Calculated properties

Measurements on unstrained RbI (rocksalt, Fm-3m) find a band gap of 6.1 eV. Within GW (G₀W₀@PBE), CsCl-type RbI (+1% biaxial strain parallel to (001)) is found to have a calculated lowest direct band-gap energy E_dir of 5.736 eV.
TaVO5 (#26) was studied in GGA-PBEsol, where its calculated lowest direct band-gap energy E_dir equals 1.889 eV.
Experimentally, MgZn2O3 (alloy, P63mc) has a band gap of 3.99 eV (film, optical transmission). MgZn2O3 (Imm2) was studied in HSE06@PBE, where its calculated lowest direct band-gap energy E_dir equals 3.257 eV.
Experiment gives unstrained Si3N4 (P31c) an optical gap of 5.6 eV (powder, diffuse reflectance edge). α-Si3N4 (-0.8% biaxial strain parallel to (0001)) was studied in GFN1-xTB (tight binding), where its calculated lowest direct band-gap energy E_dir equals 4.936 eV.
Cd4ZnSe4Te (R3m) (+2% uniaxial strain along [0001], other dimensions held) was studied in HSEsol, where its calculated lowest direct band-gap energy E_dir equals 0.492 eV.
AuScBr4 (C2/m) was studied in LDA, where its calculated lowest direct band-gap energy E_dir equals 0.700 eV.
GaAl3B2N6 (#156) was studied in GGA-PBE, where its calculated lowest direct band-gap energy E_dir equals 3.565 eV.
As measured, unstrained Sr2MgWO6 (I4/m) has an optical gap of 3.6 eV (at room temperature, from the onset of optical absorption). Sr2MgWO6 (#87) (-3.6% biaxial strain parallel to (001)) was studied in PBE0@PBE, where its calculated lowest direct band-gap energy E_dir equals 5.716 eV.